Simulation summary

TiNiRu5 [P4/mmm] | DFT (PBEsol) | min. optical phonon freq. at Γ (imag. as negative): 107.8 cm⁻¹
CuHg3Al8 [Pm-3m] | DFT (r2SCAN) (remark: doubtful) | DOS within ~0.4 eV of EF: 0.227 states/eV per atom | mixing enthalpy with respect to Fm-3m HgAl2 and Fm-3m CuAl2: -13.09 meV per atom
InAlSe3 [Cc] | rev-vdW-DF2 | electron effective mass: 0.17 m_0
Mg2HgS3 [Cc] | DFT (LDA) (remark: doubtful: it includes the strain energy of another functional's geometry) | formation energy: -1.1 eV per atom
V6CN2 [P312] | DFT (PBEsol) | elastic stiffness coefficient c33: 486.7 GPa | elastic stiffness coefficient c44: 158.9 GPa | VRH Poisson's ratio: 0.269 | polycrystalline longitudinal elastic wave velocity vl: 8.885 km s⁻¹ | aggregate shear-wave velocity VS: 4.995 km s⁻¹ | Debye temperature from elastic constants: 760.9 K
Ti2ZnSn [I-4m2] | DFT (r2SCAN) | volume: 17 Å³/atom
MgCN2 [R-3m], -1% uniaxial strain along [11-20] | HSE06+BSE | binding energy E_bind of the lowest momentum-direct exciton: 1.551 eV | n_BSE(589 nm): 1.927
CuNbO3 [C2/m], +1% biaxial strain in the (001) plane | MACE-MPA-0+D3(BJ) (machine-learned potential) (remark: without LO-TO splitting) | highest-frequency Γ mode without LO–TO splitting: 855 cm⁻¹
CuAu-ordered InGaSb2 | PBE0-1/3 | calculated direct band gap: 1.328 eV; vs experiment: Ga0.5In0.5Sb (alloy, F-43m): band gap 0.43 eV
MnSn2 [Pnnm] | DFT (PBEsol) (remark: not the ground state) | DOS within ~0.2 eV of EF: 0.679 states/eV per atom | electron spin polarization in an energy window around EF: -33.66 % | max. atomic spin moment ms: 2.921 Bohr magnetons; vs experiment: MnSn2 (tetragonal, I4/mcm): ordered moment 2.3 μB (for Mn, neutron diffraction)
LaNbO4 [Cmc21] | SevenNet-0 (machine-learned potential) | formation energy: -3.1 eV per atom
MgCdHg2SeTe3 [Cm] | r2SCAN-L | mh* (harmonic average over directions): 0.155 m_0 | mixing enthalpy with respect to Cm MgCd3SeTe3 and Cm MgHg3SeTe3: -1.942 meV per atom
Au3Cu2Ag [C2/m] | EAM (force field) | VRH shear modulus G: 37.17 GPa | polycrystalline Young's modulus (Hill): 102.9 GPa | frequency of the highest optical mode at Γ in the computed cell: 177.5 cm⁻¹ | VRH Poisson's ratio: 0.384 | polycrystalline longitudinal elastic wave velocity vl: 3.634 km s⁻¹ | aggregate shear-wave velocity VS: 1.579 km s⁻¹
La3Au3SbAs2H3 [R3] | DFT (r2SCAN) (remark: doubtful) | electron effective mass: 0.74 m_0
Y5ScSe3S3 [Cm] | AM05 | DOS within ~0.4 eV of EF: 0.287 states/eV per atom
ZrPt2S4Se2 [Cm] | rVV10 (remark: doubtful: the cells may differ in a second way, such as a distortion that only some of them made, so their differences needn't come from the stated change) | calculated band-gap energy: 0.6 eV
TiTaGaC [P-3m1], -1.5% biaxial strain in the (0001) plane | hybrid DFT (HSE06) | volume: 14 Å³/atom
HfZrTa2Ge2 [I4mm] | optB86b-vdW | calculated band-gap energy: 0.0 eV
Pt3Rh [Pm-3m], at 2 GPa | PET-OMAD-S (machine-learned potential) | min. optical phonon freq. at Γ (imag. as negative): 136.4 cm⁻¹
SrNbSbO6 [Cm] | MACE-MPA-0+D3(BJ) (machine-learned potential) | volume: 15 Å³/atom
BaLaZr2O5 [P4/mmm] | hybrid DFT (HSE06) (remark: doubtful: it includes the strain energy of another functional's geometry) | formation energy: -3.1 eV per atom
InGa4AlNAs5 [Cm] | LC-ωPBE+SOC | calculated band-gap energy: 4.1 eV
h-BN [P63/mmc] | GFN1-xTB (tight binding) | volume: 9 Å³/atom; vs experiment: volume 9.04 Å³/atom (diffraction)
InGa4P5 [I-4m2] | hybrid DFT (HSE06) | calculated direct band gap: 2.168 eV
Cd3S2Se [Cmc21] | DFT (r2SCAN) (remark: without LO-TO splitting) | highest-frequency Γ mode without LO–TO splitting: 285 cm⁻¹
Mn2RhB2 [Cmmm] | PBEsol+SOC | magnetization M: 1.1 μB/atom
In3AlNAs3 [Cm] | PET-OMat-S (machine-learned potential) | volume: 24 Å³/atom
CuSe [C2/m] | DFT (LDA) (remark: doubtful: it relaxed to a cell whose proportions differ from the given one's by over 8%) | DOS within ~0.4 eV of EF: 0.484 states/eV per atom
rocksaline MgMoN2, +4.5% shear strain between [0001] and [11-20] | PBE0-1/3 | calculated band-gap energy: 2.3 eV
Li2ClBr [P-4m2], at 1 GPa | DFT (PBEsol) (remark: without LO-TO splitting) | highest-frequency Γ mode without LO–TO splitting: 397 cm⁻¹
Zr2TaIn [P4/mmm] | DFT (LDA) | DOS within ~0.2 eV of EF: 0.963 states/eV per atom | mean Fermi speed: 3.560 10⁵ m/s
SrAgPO4 [I-4], on the lattice of CaAgPO4 | AM05 | average high-frequency dielectric constant: 2.809 | mean long-wavelength refractive index: 1.676 | birefringence n∥ − n⊥ relative to the optic axis: -0.020